Simulation summary

## Ba1 Ca1 Sr2 Zn4 (Pmmn)
DFT (r2SCAN) results
formation energy: -0.2 eV/atom

## Bi3 La5 (P6₃/mcm)
r2SCAN+rVV10 results
formation energy: -1.0 eV/atom

## NaLiSO₄ (lithium sodium sulfate) (I4̄)
DD-r2SCANH results
calculated band gap: 10.7 eV

## C1 Ca1 Li2 (P6/mmm)
DFT (r2SCAN) results
magnetic moment: 0.0 μB/atom

## Cu1 Gd2 K1 Se4 (Cmcm)
r2SCAN+rVV10 results
formation energy: -1.7 eV/atom

## Ba1 Ni2 Si2 (Cmcm)
DFT (r2SCAN) results
volume: 20 Å³/atom
experiment: volume 19.70 Å³/atom (diffraction)

## Hf3WN (Cmcm)
r2SCAN+rVV10 results
formation energy: -0.7 eV/atom

## L21 Fe₂TiAl
DFT (r2SCAN) results
volume: 12 Å³/atom

## Fe3 Ir1 Y2 (R3̄m)
DFT (PBE) results
formation energy: -0.3 eV/atom

## Mg1 N2 Ti1 (R3̄m)
hybrid DFT (HSE06) results
magnetic moment: 0.0 μB/atom

## Br4 I2 Rb2 Re1 (I4/m)
r2SCAN+rVV10 results
largest atomic moment: 1.97 μB
magnetisation: 0.00 T
lead of parallel spins over the best other order: -18 meV per magnetic atom

## LiSrNbO4 (I-4)
DFT (r2SCAN) results
formation energy: -2.9 eV/atom

## LiIr2Al (Fm-3m)
DFT (PBE) results
shear modulus: 87 GPa
Young's modulus: 227 GPa

## Br5 Na2 Pd1 (P1̄)
hybrid DFT (HSE06) results
calculated band gap: 0.9 eV

## Ac2 Fe1 Ni1 O6 (Fm3̄m)
r2SCAN+U results
formation energy: -2.7 eV/atom

## Pt4 Sc3 Si4 (Immm)
DFT (r2SCAN) results
volume: 17 Å³/atom

## Eu₃(PO₄)₂ (europium(II) phosphate) (R3̄m)
r2SCAN+rVV10 results
volume: 13 Å³/atom

## Ta2NbS6 (P63/mcm)
r2SCAN+rVV10 results
formation energy: -1.2 eV/atom

## C4 Ni2 Sc1 Ti1 (P4mm)
DFT (r2SCAN) results
magnetic moment: 0.0 μB/atom

## Mn4 O3 (I222)
DFT (r2SCAN) results
volume: 13 Å³/atom

## PrFeO3 (Pnma)
r2SCAN+U results
remark: 4f moments left out
magnetic moment: 0.0 μB/atom

## Ag1 F11 Na1 Zr2 (C2/m)
DFT (r2SCAN) results
largest atomic moment: 0.62 μB
magnetisation: 0.00 T
lead of parallel spins over the best other order: -8 meV per magnetic atom

## Cl6 Ge1 Mn1 Rb2 (Fm3̄m)
r2SCAN+U results
formation energy: -1.7 eV/atom

## MoN (Pm-3m)
DFT (PBE) results
formation energy: -0.4 eV/atom
experiment: MoN (phase not stated): formation enthalpy -70 kJ/mol

## SmIn4Te5 (R-3m)
DFT (r2SCAN) results
formation energy: -0.7 eV/atom

## Cd1 Ga1 Y1 (P6₃mc)
DFT (r2SCAN) results
formation energy: -0.6 eV/atom

## N1 Se1 U1 (Cmce)
DFT (r2SCAN) results
density: 9.93 g/cm³
energy above competing phases: 147 meV/atom
cohesive energy: 5.76 eV/atom
states at Fermi level: 0.21 per eV per atom

## tetragonal thallium perrhenate
hybrid DFT (HSE06) results
calculated least direct gap: 4.12 eV

## Al1 As1 Te1 Zn1 (Pmn2₁)
r2SCANh results
volume: 25 Å³/atom

## CaBe2Si2 (I4/mmm), no spin
DFT (r2SCAN) results
density: 2.52 g/cm³
cohesive energy: 4.06 eV/atom
states at Fermi level: 0.19 per eV per atom

## KSiF₅·H₂O (Cm)
r2SCAN+rVV10 results
formation energy: -2.7 eV/atom

## Sr3GaN3 (P63/m)
DFT (PBE) results
volume: 20 Å³/atom
experiment: volume 19.25 Å³/atom (235 K, diffraction)